EuCdSi [P-6m2]; r²SCAN; B0 51 GPa
MnNiSi [P-62m]; GGA-PBE; volume 12.1 Å3/atom
RbScCl3 [P63/mmc]; HSEsol; ρ 2.93 g/cm3; energy above the convex hull of competing phases 17 meV atom⁻¹
Cs2Te [Pnma]; r²SCAN; magnetic moment per atom 0.00 μ_B/atom
CsSiON [Pca21]; r²SCAN; shear modulus 26 GPa; Young's modulus of elasticity 62 GPa
cubic GaAs; r²SCAN; volume 22.7 Å3/atom [measured: volume = 22.59 Å³/atom (diffraction)]
MgNb2N4 [Cc]; r²SCAN; energy above the convex hull of competing phases 18 meV atom⁻¹
Li3FeF6 [C2/m]; r²SCAN; max. atomic moment 4.02 Bohr magnetons; magnetic polarization J 0.00 T; lowest energy among non-FM spin configurations, referenced to FM -2 meV per magnetic atom
V3O5 [Cmcm]; GGA-PBE; ρ 4.32 g/cm3; energy above the convex hull of competing phases 23 meV atom⁻¹; cohesive energy (E_coh) 6.26 eV per atom; electronic density of states at the Fermi level N(EF) 0.75 per eV per atom [measured: V3O5 (P2/c): density = 4.73 g/cm³]
orthorhombic SrPbO3 [Pnma]; DD-r2SCANH with spin-orbit coupling; calculated band gap 1.78 eV [measured: band gap = 1.76 eV (optical)]
KLi3Eu2P3 [P-6m2]; r²SCAN; volume 22.0 Å3/atom
FeCl3 [R-3c]; r2SCANh; calculated band gap 2.33 eV